Compound; Space group; Case; Functional; Remark; Bulk modulus K [GPa]; measured
cubic CsPbCl3; Pm-3m; -; optB88-vdW; -; 25; bulk modulus 20.5 GPa (cubic perovskite, 323 K, adiabatic, from single-crystal constants, pulse ultrasonic elastic constants)
KCN; Pmmn; -; r²SCAN+D3, Reuss's bound, as under hydrostatic pressure; -; 18; KCN (cubic, Fm-3m): bulk modulus 14.3 GPa (single crystal, 298 K, derived from single-crystal elastic constants)
PbHfO3; Pbam; -; LAK; -; 134; bulk modulus 142 GPa (orthorhombic perovskite)
H4 Mg10 O18 Si3; Pnn2; -; B3LYP; -; 145; H4 Mg10 O18 Si3 (superhydrous B, Pnnm): bulk modulus 153.83 GPa (Hill average of single-crystal elastic constants)
Be3 Mn4 O12 S1 Si3; P-43n; -; optB86b-vdW; -; 116; bulk modulus 111 GPa (helvite, single crystal, single-crystal compression)
orthorhombic OsB2; Pmmn; -; optB86b-vdW; -; 315; bulk modulus 343 GPa (equation of state)
spinel NiCr2O4; Fd-3m; -; HSEsol; -; 204; NiCr2O4 (I41/amd): bulk modulus 183 GPa (powder, 300 K, synchrotron XRD in helium-loaded diamond-anvil cell)
spinel-type K2Hg(CN)4; -; -; vdW-DF3-opt2; -; 18; -
Na2Mg(CO3)2; R-3; -; optB88-vdW, Reuss's bound, as under hydrostatic pressure; -; 72; bulk modulus 68.6 GPa (single crystal, synchrotron single-crystal XRD in a diamond-anvil cell)
Au1 Ga2; Fm-3m; -; r²SCAN; -; 87; -
layered LiCoO2; -; -; HSEsol; -; 177; bulk modulus 149 GPa (powder, high-pressure X-ray diffraction)
NaVSi2O6; C2/c; on the r2SCAN+U structure; RPA; -; 120; bulk modulus 114.7 GPa (single crystal, single-crystal XRD in diamond-anvil cell to 11 GPa)
chalcopyrite AgGaSe2; -; -; r²SCAN; -; 58; bulk modulus 59.8 GPa (chalcopyrite)
brucite Mg(OH)2; P-3m1; -; RPBE, Reuss's bound, as under hydrostatic pressure; it relaxed far from the starting structure; 2; bulk modulus 39.6 GPa (brucite)
yttrium iron garnet (Y3Fe5O12); -; -; PBE; -; 146; bulk modulus 163.97 GPa (garnet, cubic, 293 K, adiabatic, from single-crystal elastic constants, ultrasonic pulse)
Be4B; P4/nmm; -; r²SCAN+D4; -; 142; bulk modulus 132 GPa (ceramic, contains BeO and BeB2 impurities, some porosity)